DFT results

Q: What does DD-r2SCANH give for fergusonite YNbO4 [C2/c]?
A: The calculated widest DOS gap near the Fermi level EF is 6.093 eV and the calculated gap between the highest occupied and lowest unoccupied levels is 6.093 eV.
Experiment gives YNbO4 (C2/c) a band gap of 4.55 eV (monoclinic fergusonite, powder, UV-vis diffuse reflectance).

Q: What does DFT-HSE06 give for a neutral Au vacancy in CrAuF6 [R-3] (32-atom cell)?
A: The calculated widest DOS gap near the Fermi level EF is 1.835 eV, the calculated gap between the highest occupied and lowest unoccupied levels is 1.835 eV, the net magnetic moment of the simulation cell (spin only) is 3 Bohr magnetons and the maximum spin magnetic moment on a single atom is 2.437 Bohr magnetons.

Q: What does PBEsol+D3 give for Ca substituting for Sr in orthorhombic SrSnO3 [Pnma] (1 in 8)?
A: The calculated widest DOS gap near the Fermi level EF is 1.899 eV and the calculated gap between the highest occupied and lowest unoccupied levels is 1.899 eV.
When undoped SrSnO3 (Pnma) is measured, the band gap is 4.16 eV.

Task: estimate the r2SCAN0 result for alpha-SnS [Pnma].
Answer: calculated widest DOS gap near the Fermi level EF 2.145 eV and calculated gap between the highest occupied and lowest unoccupied levels 2.145 eV
When SnS (Pnma) is measured, the band gap is 1.08 eV (300 K, optical absorption).